{"formula": "Ti₂Rh₂CoNi₃", "sg": "Fmmm, No. 69", "xc": "MACE-MPA-0 (machine-learned potential)", "S-wave velocity of the polycrystalline material [km/s]": 3.532, "elastic Debye temperature θD [K]": 500.5}
{"formula": "ZnPt₅P", "sg": "P4/mmm, No. 123", "xc": "HSEsol", "remark": "without LO-TO splitting", "highest phonon wavenumber at q = 0 (without LO–TO splitting) [1/cm]": 359}
{"formula": "hexagonal Mg₃BN₃", "case": "under biaxial strain of -2% in the (0001) plane", "xc": "HSE", "calculated direct gap Eg,dir [eV]": 2.842, "strain energy per atom [meV/atom]": 7.706, "mean in-plane stress σ∥ (positive = tensile) [GPa]": -5.077}
{"formula": "rocksalt HfN", "sg": "Fm3̄m, No. 225", "case": "under biaxial strain of +2% in the (111) plane", "xc": "r²SCAN", "electron-phonon resistivity at 300 K [micro-ohm cm]": 18, "experimental value": "unstrained HfN (Fm-3m): resistivity 33 μΩ cm (295 K, handbook value)"}
{"formula": "HgZn₄STe₄", "sg": "R3m, No. 160", "case": "under uniaxial strain of -0.5% in the [11̄00] direction", "xc": "PET-MAD-S 1.6 (machine-learned potential)", "remark": "without LO-TO splitting", "highest phonon wavenumber at q = 0 (without LO–TO splitting) [1/cm]": 295}
{"formula": "SrLaAuSTe2", "sg": "Cmcm", "xc": "r2SCAN+rVV10", "calculated electronic band gap [eV]": 1.0}
{"formula": "ScLu₂TaO₇", "sg": "Cmcm, No. 63", "xc": "r²SCAN", "CBM effective mass [mₑ]": 1.09}
{"formula": "ordered W₀.₅Mo₀.₅S₂", "sg": "Amm2, No. 38", "xc": "rVV10", "mean atomic volume [Å³ per atom]": 19}
{"formula": "MgZrZn₂", "sg": "Fm3̄m, No. 225", "xc": "GGA-PBEsol", "density of states N(E) averaged over approximately EF ± 0.2 eV [states/eV per atom]": 0.318, "mean Fermi velocity ⟨vF⟩ [10⁵ m/s]": 5.451, "ħω_p (directional average) [eV]": 4.093, "direction-averaged ρλ [10⁻¹⁶ Ω m²]": 19.36}
{"formula": "K3Ag2AuCl6", "sg": "C2/m", "xc": "BEEF-vdW", "remark": "doubtful: it relaxed to a cell whose proportions differ from the given one's by over 8%", "enthalpy of formation [eV atom⁻¹]": -1.3}
{"formula": "NaBaSeF", "sg": "P4/nmm, No. 129", "case": "in the NaBaTeF lattice", "xc": "r²SCAN", "calculated electronic band gap [eV]": 2.8}
{"formula": "Cs₂MgPbSe₂S₂", "sg": "C2, No. 5", "xc": "GGA-PBEsol", "enthalpy of formation [eV atom⁻¹]": -0.9}
{"formula": "GeZr2S3Se3", "sg": "P3m1", "case": "-1.5% biaxial strain in the (10-10) plane", "xc": "rVV10", "lowest optical phonon frequency at Γ (imaginary shown as negative) [1/cm]": 24.03}
{"formula": "CuGePO", "sg": "R3m, No. 160", "xc": "r²SCAN", "density [g/cc]": 4.834, "average nearest-neighbor distance [angstrom]": 1.962, "unit-cell parameter a [angstrom]": 3.564, "lattice parameter c [angstrom]": 17.16, "average distance from the O site to its 4 nearest neighbors [angstrom]": 2.085}
{"formula": "Ga₄NAs₂Sb", "sg": "I4̄2m, No. 121", "case": "external pressure of 1.5 GPa", "xc": "B1WC", "mean atomic volume [Å³ per atom]": 20}
{"formula": "CrAu₃", "sg": "Pm3̄m, No. 221", "case": "in the CrIr₃ lattice", "xc": "GGA-PBEsol", "density of states N(E) averaged over approximately EF ± 0.2 eV [states/eV per atom]": 0.534, "mean Fermi velocity ⟨vF⟩ [10⁵ m/s]": 3.830, "spin polarisation in the vicinity of the Fermi level [%]": -11.02, "maximum site-projected spin moment [Bohr magnetons]": 3.592}
{"formula": "2H-ScCuO2", "sg": "P63/mmc", "case": "+2.25% shear strain between [0001] and [11-20]", "xc": "sX-LDA", "calculated direct gap Eg,dir [eV]": 4.271, "experimental value": "unstrained ScCuO2 (3-layer polytype, R-3m): optical gap 3.88 eV (powder, UV-vis absorption spectra)"}
{"formula": "SnSeTe", "sg": "P-3m1", "xc": "rev-vdW-DF2", "density of states N(E) averaged over approximately EF ± 0.2 eV [states/eV per atom]": 0.619}
{"formula": "ThSi2-type YSi2", "sg": "I41/amd", "case": "-1.5% uniaxial strain along [100]", "xc": "r2SCAN+D3(BJ)-ATM+SOC", "density of states N(E) averaged over approximately EF ± 0.2 eV [states/eV per atom]": 0.382, "strain energy per atom [meV/atom]": 0.542, "σ_uniaxial (tensile > 0) [GPa]": -0.614}
{"formula": "CuAgCdSiS2Te2", "sg": "C2", "xc": "HSE", "mean atomic volume [Å³ per atom]": 25}
{"formula": "beta-BeO", "case": "under uniaxial strain of -0.5% in the [001] direction", "xc": "r²SCAN", "strain energy per atom [meV/atom]": 0.285, "σ_uniaxial (tensile > 0) [GPa]": -2.185}
{"formula": "Na₃InP₂", "sg": "Ibam, No. 72", "case": "under biaxial strain of -2% in the (001) plane", "xc": "HSE", "calculated direct gap Eg,dir [eV]": 1.577, "experimental value": "unstrained Na3InP2 (P21/c): band gap 1.37 eV (powder, UV-Vis reflectance)"}
{"formula": "Ti₂GaC", "sg": "R3̄m, No. 166", "xc": "GGA-PBEsol", "direction-averaged ρλ [10⁻¹⁶ Ω m²]": 15.80, "ρλ perpendicular to the c-axis [10⁻¹⁶ Ω m²]": 12.17, "out-of-plane (c-axis) ρλ product [10⁻¹⁶ Ω m²]": 39.19, "νH": 0.224, "longitudinal acoustic velocity (polycrystalline average) [km/s]": 7.139, "S-wave velocity of the polycrystalline material [km/s]": 4.260}
{"formula": "SrPdF₆", "sg": "Fm3̄m, No. 225", "case": "under biaxial strain of +1% in the (001) plane", "xc": "GGA-PBEsol", "strain energy per atom [meV/atom]": 1.620, "mean in-plane stress σ∥ (positive = tensile) [GPa]": 1.274}